Calculated properties

orthorhombic LaOH [#70], at 9 GPa by PET-MAD-S 1.6 (machine-learned potential) → volume per atom 15.8 Å³/atom
δ-WN [P-6m2], +3.6% shear strain between [11-20] and [0001] by PET-OMAD-S (machine-learned potential) → strain energy E<sub>s</sub> 3.143 meV atom⁻¹, shearing stress (τ) 2.680 GPa
tetragonal ordered Cd<sub>0.5</sub>Zn<sub>0.5</sub>Se [#115] by DFT (LDA) → theoretical band-gap energy 0.81 eV [observed: Cd0.5Zn0.5Se (alloy, F-43m): band gap 2.1 eV (experimental value quoted from Adachi's 2009 compilation)]
orthorhombic Mo<sub>2</sub>Ta<sub>2</sub>Ge<sub>3</sub>Si<sub>5</sub> [#38] by AM05 → volume per atom 14.3 Å³/atom
tetragonal ordered PbS<sub>0.5</sub>Se<sub>0.5</sub> [#123] by DFT-PBE → relative total energy (R3m phase taken as zero) -171.0 meV atom⁻¹
trigonal titanium molybdenum nitride TiMoN [#156] by TPSS → density of states N(E) averaged over approximately E<sub>F</sub> ± 0.2 eV 0.426 states/eV per atom, avg. Fermi velocity v<sub>F</sub> 4.825 10⁵ m/s
trigonal gadolinium yttrium oxide GdYO<sub>3</sub> [#156] by PBE0 → magnetization M 1.40 Bohr magnetons per atom
rhombohedral Y<sub>2</sub>O<sub>3</sub> (yttria) [#167], -1.5% biaxial strain in the (0001) plane by PET-OMAD-S (machine-learned potential) → volume per atom 14.0 Å³/atom [observed: unstrained Y2O3 (Ia-3): volume 14.87 Å³/atom (diffraction)]
tetragonal copper yttrium sulfide CuYS<sub>2</sub> [#122] by DFT-PBE → bulk modulus B 60 GPa
hexagonal PdCd intermetallic [#187], on the lattice of AgCd by DFT-PBE → bulk modulus B 58 GPa
trigonal cobalt zinc oxide CoZnO<sub>2</sub> [#156], -3% biaxial strain in the (0001) plane by DFT (LDA) (remark: not the ground state; doubtful) → strain energy E<sub>s</sub> 13.67 meV atom⁻¹
tetragonal indium gallium nitride InGa<sub>2</sub>N<sub>3</sub> [#119], -2% biaxial strain in the (001) plane by CHGNet 0.3.0 (machine-learned potential) → strain energy E<sub>s</sub> 3.843 meV atom⁻¹, avg. in-plane stress (+ = tension) -2.448 GPa
orthorhombic ruthenium tungsten niobium oxide RuW<sub>2</sub>NbO<sub>8</sub> [#65] by PET-MAD-S 1.6 (machine-learned potential) → volume per atom 11.1 Å³/atom
Ti<sub>3</sub>S<sub>5</sub>Se, 2D form, on the lattice of Hf3S5Se by DFT (r2SCAN) → theoretical band-gap energy 0.68 eV
In2Al8P5Sb5 [Cm], +1.5% uniaxial strain along [010] by mBJ → electron effective mass m* 0.49 m_e
YRh3C [Pm-3m], -1.5% uniaxial strain along [111] by DFT-PBE → volume per atom 14.5 Å³/atom